{"compound": "weberite-type La3TaO7", "space_group": "Cmcm", "method": "HSE", "average volume per atom [Å³ per atom]": 15.0}
{"compound": "Cd₂In₂O₅", "space_group": "Ima2", "method": "HSE", "computed minimum direct energy gap [eV]": 1.27}
{"compound": "Mn₃NiN antiperovskite", "method": "r²SCAN", "enthalpy of formation [eV/atom]": -0.36}
{"compound": "Rb₂CdSnTe₄", "space_group": "I4̄2m", "method": "an optimally tuned hybrid with spin-orbit coupling", "computed energy band gap [eV]": 1.70}
{"compound": "NiPd₃S₄(121) surface", "space_group": "P4₂/m", "system": "spin-paired calculation", "method": "r²SCAN", "surface energy per unit area [J m-2]": 0.91}
{"compound": "Ho4In3", "space_group": "I4/mmm", "method": "r2SCAN+rVV10", "density [g/cm3]": 9.06, "energy relative to the most stable decomposition products [meV/atom]": 51, "density of states at the Fermi level [per eV per atom]": 0.55}
{"compound": "InVO₄", "space_group": "P1̄", "method": "r²SCAN", "average volume per atom [Å³ per atom]": 11.3, "expt.": "InVO4 (Cmcm): volume = 13.53 Å³/atom (diffraction)"}
{"compound": "MgGa₂SnAs₄(100) surface", "space_group": "I4̄", "method": "r2SCAN+rVV10", "surface energy per unit area [J m-2]": 0.89}